First-principles data

At the PBEsol level, wurtzite CdTe(101̄0) (thickness t = 7.9 Å) shows a computed band-gap energy of 1.40 eV. In the lab, CdTe (P63mc) shows a band gap of 1.47 eV (film, UV-Vis absorption).

At the PBE level, WMo in Cmmm shows a DOS within ~0.2 eV of EF of 0.536 states/eV per atom and an average electron speed at the Fermi level of 7.713 10⁵ m/s.

According to PBE, trigonal Ga₂AlP₃(112̄0) in P3m1, No. 156 (thickness t = 7.8 Å) has a computed lowest direct band-gap energy E_dir of 1.608 eV.

According to HSE06, a neutral S-on-W antisite in a sheet of WS2 (36-atom cell) (remark: doubtful) has a computed widest DOS gap near the Fermi level EF of 0.881 eV.

According to revTPSS, a sheet of WSe2 has an E_vac − E_VBM of 5.17 eV.

According to PBE, rhombohedral CsGeCl₃(112̄0) in R3m, No. 160 (thickness t = 7.7 Å) has a computed lowest direct band-gap energy E_dir of 3.236 eV.

According to PBE, the (100) surface of umangite (Cu₃Se₂) (thickness t = 9.6 Å) has a mean nearest-neighbour distance of 2.364 angstrom, a slab thickness between the outermost nuclei of 9.313 angstrom and a minimum atomic pair distance r_min of 2.316 angstrom.

At the PET-OMAD-S (machine-learned potential) level, monoclinic CoNiSi₂(001) in P2₁, No. 4 (thickness t = 8.8 Å) shows a specific surface energy of 1.39 J/m^2.

At the PBEsol level, LiGe in I41/a shows a DOS within ~0.4 eV of EF of 0.170 states/eV per atom.

At the PBEsol+D3(BJ) level, a 2D sheet of Bi₃Sb₃Se₅S₄ shows an E_vac − E_VBM of 5.73 eV.

According to r2SCAN, a substitutional phosphorus atom (P(Si)) in Si (doped with 6.25% phosphorus) has a computed widest DOS gap near the Fermi level EF of 0.230 eV and a computed E_gap (HOMO-LUMO) of 0.000 eV. Measurements on undoped Si (diamond cubic, Fd-3m) find a band gap of 1.1 eV.

At the r2SCAN level, TaMo2SnSe8 in P-6m2 shows a DOS within ~0.4 eV of EF of 0.349 states/eV per atom.

At the PBEsol level, monoclinic Al₄GeO₈(001) in C2/m, No. 12 (thickness t = 7.6 Å) shows a computed band-gap energy of 1.87 eV.

At the PET-OMAD-S (machine-learned potential) level, a 2D sheet of Ge₄Te₃Se shows a formation enthalpy of -0.03 eV atom⁻¹.

According to PBE+D3(BJ), a 2D sheet of monoclinic HfNbS₄ in P2/m, No. 10 (layer number N = 1) has an energy of cleavage of 0.50 J/m^2.

According to PBEsol, a neutral Mg vacancy (site 1 of 2) in MgZn2O3 in Cm (36-atom cell) (remark: doubtful: the moment doesn't fit the electron count, so bands are partly filled on this k-mesh) has a total magnetization of the cell of 1.887 Bohr magnetons and a maximum spin magnetic moment on a single atom of 0.217 Bohr magnetons.

According to rigid-ion Morse (force field), orthorhombic Zn₂SiO₄ in Pbam, No. 55 (remark: without LO-TO splitting) has an ω_max(Γ) of 902 cm⁻¹.

According to PBEsol, a neutral lead vacancy (V(Pb)) (site 1 of 2) in rhombohedral Pb₂HfZrO₆ in R3m, No. 160 (30-atom supercell) has an average outward movement of the atoms coordinating the defect site of 0.172 angstrom and a largest displacement magnitude among host-lattice atoms of 0.173 angstrom.

At the PBE+D3(BJ) level, S substituting for N (site 4 of 4) in α-Si3N4 in P31c (1 in 16) (remark: doubtful: the moment doesn't fit the electron count, so bands are partly filled on this k-mesh) shows a total magnetization of the cell of 0.859 Bohr magnetons and a maximum spin magnetic moment on a single atom of 0.064 Bohr magnetons.

At the r2SCAN level, monoclinic Ga₄AlSbAs₄ in Cm, No. 8 shows a hole effective mass mh* harmonically averaged over directions of 0.261 m0 and a mixing enthalpy with respect to Imm2 Ga₄AlSb₅ and Imm2 Ga₄AlAs₅ of 11.55 meV/atom.

According to PBE0@PBE, the (100) surface of HfNbNO3 in P21 (14.9 Å film) has a computed band-gap energy of 4.80 eV.

At the PBEsol level, a neutral zinc vacancy (V(Zn)) (next to 4 Te) in tetragonal Zn₄SeTe₃ in P4̄m2, No. 115 (32-atom supercell) shows a computed widest DOS gap near the Fermi level EF of 1.044 eV and a computed E_gap (HOMO-LUMO) of 0.000 eV.

At the MACE-MPA-0 (machine-learned potential) level, trigonal Ga₃PAsSb in P3m1, No. 156 shows a bulk modulus B0 of 58 GPa.

At the PBEsol level, a lead-for-gallium substitution (Pb(Ga)) (9-fold site) in hexagonal Ti₅Ga₄ in P6₃/mcm, No. 193 (sublattice concentration 1/16) shows a DOS within ~0.4 eV of EF of 1.006 states/eV per atom.

At the r2SCAN+D3(BJ) level, monoclinic Sn₃GeS₈ in P2/m, No. 10 shows a volume per atom of 22.2 Å³ per atom.

According to LDA, neutral antisite tin on the silicon sublattice (Sn(Si)) (next to 1 Si and 3 Sn) in trigonal SnSi₄C in P3m1, No. 156 (-1.6% biaxial strain in the (0001) plane of the ordered structure, 24-atom supercell) has a DOS within ~0.4 eV of EF of 0.266 states/eV per atom.

According to PBEsol, a neutral Ga-on-Al antisite in Ga2AlPAs2 in Imm2 (30-atom cell, from the pure elements) has a formation enthalpy of 0.28 eV.

At the PBEsol level, an iron-for-gallium substitution (Fe(Ga)) (4-fold site) in trigonal GaAlNAs in P3m1, No. 156 (sublattice concentration 1/8) shows a lattice constant a of 3.481 angstrom, a cell length c of 12.02 angstrom, an average bond length at the dopant site (4 nearest neighbors) of 2.219 angstrom and a change in cell volume per atom of -2.733 %.

According to PBE+D4, antifluorite Rb₂S(111) in Fm3̄m, No. 225 (thickness t = 4.5 Å) (remark: doubtful: it includes the strain energy of another functional's geometry) has a specific surface energy of 0.15 J/m^2.

According to r2SCAN+rVV10, monoclinic Ni₂Cu₃(001) in C2/m, No. 12 (thickness t = 8.0 Å) (remark: doubtful: it includes the strain energy of another functional's geometry) has a specific surface energy of 2.84 J/m^2.

According to vdW-DF-cx, tetragonal LuNaSSe(110) in I4₁md, No. 109 (thickness t = 11.9 Å) has a computed lowest direct band-gap energy E_dir of 2.072 eV.

At the PBEsol+D3(BJ) level, hcp Cu(101̄1) in P6₃/mmc, No. 194 (thickness t = 7.9 Å) shows a DOS within ~0.2 eV of EF of 0.343 states/eV per atom.